CdHg3ZnSe5 (space group Imm2), under 4 GPa pressure
functional: PET-OMAD-S (machine-learned potential)
volume: 25.5 Å^3/atom

TiMoS4 (space group R3m), uniaxial [1-100] strain of -1.6%
functional: LDA
volume: 16.9 Å^3/atom

Zr4CN (space group Cmmm)
functional: PET-MAD-S 1.6 (machine-learned potential)
volume: 16.6 Å^3/atom

Mg4TeS3 (space group Cm)
functional: GGA-PBEsol
volume: 24.9 Å^3/atom

HfIn2 (space group P4/mmm)
functional: HSE06
volume: 23.6 Å^3/atom

Cd3ZnIn2 (space group P4/mmm)
functional: rMS-RPBEl
volume: 22.1 Å^3/atom

ZnSiN2 (space group R-3m)
functional: PET-OMAD-S+D3(BJ) (machine-learned potential)
volume: 8.3 Å^3/atom

Be3CdTe4 (space group P-43m)
functional: PET-OMAD-S (machine-learned potential)
volume: 25.0 Å^3/atom

Ta2NiIrPt2Zn2 (space group C222), (001) biaxial strain, ε = +0.8%
functional: r2SCAN+rVV10
volume: 14.6 Å^3/atom

MgZn2In2Se6 (space group P1), (100) biaxial strain, ε = -2%
functional: GGA-PBEsol
volume: 25.2 Å^3/atom

Ag7In (space group Fm-3m)
functional: HSEsol+SOC
volume: 17.3 Å^3/atom

Rh3Sn (space group P63/mmc)
functional: WC
volume: 15.1 Å^3/atom

HfZr3Ru4Sb4 (space group P-43m)
functional: GGA-PBEsol
volume: 20.5 Å^3/atom

Zr3S2SeTe3 (space group Cm), under 6 GPa pressure
functional: r2SCAN+D3(BJ)
volume: 24.0 Å^3/atom

CoNi3Cu2 (space group P2/m)
functional: MACE-MPA-0 (machine-learned potential)
volume: 11.3 Å^3/atom

zinc-blende CdTe (space group F-43m), uniaxial [110] strain of +1.5%
functional: r2SCAN+D4
volume: 35.0 Å^3/atom
expt.: unstrained CdTe (F-43m): volume 34.01 Å³/atom (diffraction)

Mg2Al2S3Te2 (space group P-3m1)
functional: r2SCAN+D3(BJ)
volume: 23.8 Å^3/atom

Sn5Si7 (space group Cm), at 3 GPa
functional: LDA
volume: 25.0 Å^3/atom

Ba2CoGa (space group R3m), uniaxial [11-20] strain of +0.5%
functional: r2SCAN+rVV10
volume: 34.5 Å^3/atom

BaAlIn2Ge (space group Imm2)
functional: GGA-PBEsol
volume: 26.0 Å^3/atom

YPt (space group P63/mmc)
functional: r²SCAN
volume: 23.5 Å^3/atom

CdZnTe2 (space group P-4m2)
functional: TM
volume: 30.9 Å^3/atom

Nb2GaC (space group R3m)
functional: vdW-DF2
volume: 15.4 Å^3/atom

LaAl (space group Pm-3m)
functional: vdW-DF-C09
volume: 27.1 Å^3/atom

Fe3Si (space group I4/mmm)
functional: HSE12s
remark: doubtful: it relaxed to a cell whose proportions differ from the given one's by over 8%
volume: 12.6 Å^3/atom
expt.: Fe3Si (Fm-3m): volume 11.34 Å³/atom (diffraction)

CuAgAl2O4 (space group P-6m2), superlattice period 1 + 1
functional: PET-OMat-S (machine-learned potential)
volume: 10.8 Å^3/atom

CoIn (space group Pm-3m)
functional: HISS
remark: doubtful
volume: 17.7 Å^3/atom

Zr2Pd4ZnAl (space group P-3m1)
functional: r²SCAN
volume: 17.0 Å^3/atom

SiGe (space group R3), under 7.5 GPa pressure
functional: GGA-PBEsol
volume: 17.7 Å^3/atom

ZrSiC2 (space group P3m1)
functional: r²SCAN
volume: 13.4 Å^3/atom

2H-MoTe2, uniaxial [0001] strain of -1%
functional: rVV10
volume: 26.4 Å^3/atom
expt.: unstrained MoTe2 (P63/mmc): volume 24.96 Å³/atom (diffraction)

CaLaAl2Si2 (space group P-3m1)
functional: LAK
volume: 22.9 Å^3/atom